Calculated properties

* F6 Fe1 Rb1 (space group R-3): GGA-PBEsol density 3.470 g/cm³, mean distance to the nearest neighbour 1.911 Å, lattice constant a 7.577 Å, lattice constant c 7.372 Å, mean distance from the Rb site to its 12 nearest neighbours 2.985 Å
* Ag2 Cu3 Sn1 (space group Amm2), +2.4% strain applied along the [100] axis: r²SCAN volume 15.3 Å³/atom
* Mo3 Ti4 (space group Cm), under biaxial strain of -1% in the (010) plane: r²SCAN density of states within about 0.2 eV of the Fermi level 1.085 states/eV per atom, energy relative to the unstrained cell 2.834 meV/atom, mean in-plane stress, positive in tension -2.837 GPa
* In2 Mg3 Pb3 (space group Immm): SG4 volume 25.3 Å³/atom
* KTe (space group P-62m), at 0.5 GPa: r²SCAN lattice constant a 9.481 Å, mean distance from the K site to its 6 nearest neighbours 3.552 Å [observed: KTe (P-62m) at ambient pressure: a = 9.664, c = 6.478 Å (diffraction)]
* Mg1 Si1 Zn1 (space group P6_3/mmc): GGA-PBEsol (remark: without LO-TO splitting) highest zone-center phonon 348 cm-1
* Ba3 Cl2 Si1 (space group Immm): r2SCAN+D3(BJ) calculated band gap 0.00 eV
* Al2 Co1 Ir1 (space group P4/mmm): GGA-PBEsol magnetic moment 0.04 μB/atom